DFT-LDA predicts that GeGa$_{2}$Te$_{4}$ in I$\bar{4}$m2, #119 has an electronic DOS in a window of about ±0.2 eV centered on the Fermi energy of 0.587 states/eV per atom.

GGA-PBEsol predicts that SnTiSr$_{2}$O$_{6}$ in I4/m, #87 (+1.6% uniaxial strain along [001]) has a ΔE vs. the undeformed cell of 2.280 meV atom⁻¹ and a longitudinal stress in uniaxial tension (+) or compression (−) of 3.730 GPa.

GGA-PBEsol predicts that Ge$_{2}$CO$_{6}$ in C2, #5 (on the lattice of Si2CO6) has a K$_{0}$ of 101 GPa.

PET-OMAD-S+D3(BJ) (machine-learned potential) predicts that demicheleite-(I) (BiSI) in Pnma, #62 has a volume per atom of 27.2 Å³/atom. In experiments on it, the volume is 29.62 Å³/atom (diffraction).

PET-OMAD-S (machine-learned potential) predicts that AgSbAsI in Pmc2$_{1}$, #26 (remark: doubtful: it relaxed to a cell whose proportions differ from the given one's by over 8%) has an enthalpy of formation of 0.22 eV/atom.

GGA-PBEsol gives TiTa$_{5}$C$_{3}$Si$_{3}$ in Cm, #8 (-0.75% biaxial strain in the (001) plane) a distance from carbon to the furthest atom in its first coordination sphere of 2.356 angstrom and a (001) out-of-plane strain of 0.767 %.

PET-OMAD-S (machine-learned potential) gives TaHfC$_{2}$ in R$\bar{3}$m, #166 (+2.4% uniaxial strain along [1-100]) a ΔE vs. the undeformed cell of 7.478 meV atom⁻¹ and a longitudinal stress in uniaxial tension (+) or compression (−) of 8.816 GPa.

GGA-PBEsol predicts that HfZrSi4 in P2/c (on the lattice of HfTiSi4) has a ⟨d$_{NN}$⟩ of 2.566 angstrom and a mean distance d$_{avg}$ of the 10 nearest atoms from the Zr site of 2.731 angstrom.

GGA-PBEsol gives AlScAs$_{2}$ in P4/mmm, #123 a K$_{0}$ of 87 GPa.

r2SCAN+rVV10 predicts that NbF$_{5}$ in I4/m, #87 has a calculated smallest valence-to-conduction band gap at the same k-point of 4.881 eV.

r2SCAN meta-GGA gives Ta$_{2}$S$_{5}$ in Cmmm, #65 a mass density of 5.038 g/cc, a ⟨d$_{NN}$⟩ of 2.382 angstrom, a unit cell dimension a of 4.884 angstrom, a b lattice parameter of 14.87 angstrom, a c-axis length of 4.740 angstrom and a mean first-shell distance ⟨R⟩ for the S site of 2.421 angstrom.

GGA-PBEsol gives B$_{2}$AsSb in R3m, #160 (+2% uniaxial strain along [0001], other dimensions held) a ΔE vs. the undeformed cell of 5.268 meV atom⁻¹ and a longitudinal stress in uniaxial tension (+) or compression (−) of 5.513 GPa.

r2SCAN+rVV10 predicts that Cu$_{5}$Ir in R$\bar{3}$m, #166 has an electronic DOS in a window of about ±0.2 eV centered on the Fermi energy of 0.559 states/eV per atom.

DFT-LDA predicts that GeBi$_{3}$SbTe$_{7}$ in P3m1, #156 has a calculated energy gap of 0.41 eV.

r2SCAN meta-GGA gives ordered HfSn$_{0.5}$Ge$_{0.5}$O$_{4}$ in Cmmm, #65 (+1.5% biaxial strain in the (010) plane) an effective mass of electrons of 0.34 mₑ.

GGA-PBE predicts that Ni$_{2}$FeMn in Pmmm, #47 has a net magnetization of 1.88 μB per atom.